CdPb2S3 (Immm) (-0.8% biaxial strain in the (001) plane) was studied in WC, where its average volume per atom equals 23.8 Å^3/atom.
Within PET-OMAD-S (machine-learned potential), potassium aurate (Cmcm) (-1.5% (001) biaxial strain) is found to have an average volume per atom of 18.6 Å^3/atom. In experiments on unstrained KAuO2 (Pmmm), the volume is 15.75 Å³/atom (diffraction).
Within GFN1-xTB (tight binding), ordered PbSe₀.₈Te₀.₂ (C2/m) (under uniaxial strain of -0.75% in the [001] direction) is found to have an average volume per atom of 26.7 Å^3/atom.
LaYC4 (Cmmm) was studied in GGA-PBEsol, where its average volume per atom equals 15.1 Å^3/atom.
zirconium monosulfide (P4/nmm) was studied in DFT-LDA, where its average volume per atom equals 17.0 Å^3/atom. As measured, ZrS (P4/nmm) has a volume of 19.88 Å³/atom (diffraction).
Within DFT-LDA, Mg₄CuGa (I422) (+3% (100) biaxial strain) is found to have an average volume per atom of 18.4 Å^3/atom.
Within r2SCAN+rVV10, Hf2ZrS4Se2 (P3m1) is found to have an average volume per atom of 23.4 Å^3/atom.
Within GGA-PBEsol, YVOSe2 (C2/m) is found to have an average volume per atom of 17.2 Å^3/atom.